Calculated properties

Task: estimate the r2SCAN+D4 result for MgCdS2 (space group P3m1).
Answer: V/N 23.8 Å³ per atom

Task: estimate the DFT-r2SCAN result for cubic NdB6 (neodymium hexaboride) (space group Pm-3m, no. 221).
Answer: electronic DOS in a window of about ±0.2 eV centered on the Fermi energy 0.440 states/eV per atom, spin polarization near the Fermi level 82.51 % and maximum local spin moment 3.237 Bohr magnetons
When NdB6 (Pm-3m) is measured, the ordered moment is 1.74 μB (for Nd, roughly).

Q: What does DFT-PBE give for the (0 0 1) surface of monoclinic HfTiO4 (hafnium titanate) (space group P2/c, no. 13) (t_film = 5.1 Å)?
A: The EA is 3.27 eV.

Task: estimate the DFT-PBEsol result for monoclinic Al2 N8 Si3 Zn3 (space group Pm, no. 6).
Answer: average nearest-neighbor distance around Zn (CN = 4) 2.002 angstrom

Task: estimate the DFT-r2SCAN result for the (0001) trigonal Al1 Mo1 Si1 surface (space group P3_212, no. 153) (t_film = 8.8 Å).
Answer: computed electronic band gap 0.00 eV

Q: What does DFT-PBEsol give for monoclinic Bi1 Cu4 S8 Sb3 (space group Pm, no. 6)?
A: The electron effective mass m* is 0.57 m_0.

Task: estimate the DFT-r2SCAN result for the (0 1 0) surface of sinoite (disilicon dinitride oxide) (t_film = 11.1 Å).
Answer: IP 6.79 eV

Q: What does DFT-PBEsol give for rhombohedral Hf2 Ni1 Pt1 Sn2 (space group R3m, no. 160)?
A: The lowest Γ-point phonon frequency excluding acoustic modes (imaginary reported as negative) is 90.42 1/cm.